DFT results

crystal  space group  case  theory  V/N [Å³ per atom]  measured
Ta$_3$NbRu$_3$Co intermetallic  Amm2, No. 38  -  r2SCAN  15.4  -
Sn$_4$HgSe$_5$ (tin mercury selenide)  I4/mmm, No. 139  -  GAM  30.3  -
InBSb2  R3m  -  PBEsol  25.5  -
SrPbGe2O6  Fm-3m  -0.75% uniaxial strain along [111]  HSE06  11.1  -
Ba$_2$NaO$_6$At  Fm$\bar{3}$m, No. 225  -  HSE06  15.3  -
Cs$_2$TlCl$_5$ (cesium thallium chloride)  I4mm, No. 107  -  PBEsol  35.6  Cs2TlCl5 (Pnma): volume = 32.49 Å³/atom (diffraction)
C16H12N8Te2  P-1  -  HSE06+D3  11.5  -
Pd$_6$Si (palladium silicide)  P4/mmm, No. 123  -  r2SCAN  15.1  -